DFT results

γ-CuBr in F-43m by PBE0 => electronic permittivity 4.10 [observed: electronic permittivity = 4.4 (optical dielectric constant)]
orthorhombic GeSe by RPBE (remark: it relaxed far from the starting structure) => volume 36.8 Å³ per atom [observed: volume = 22.57 Å³/atom (diffraction)]
stannite Cu2CdSnSe4 in I-42m by RPBE => energy of formation -0.34 eV per atom
α-MnAs in P63/mmc by B3LYP => spin moment of Mn 4.15 μB, spin moment of As 0.24 μB [observed: ordered moment = 2.7 μB (powder, for Mn, 293 K, form factor extrapolated to H = 0, neutron diffraction), ordered moment = 0.23 μB (NiAs type, for As, induced, antiparallel to Mn moment, neutron diffraction)]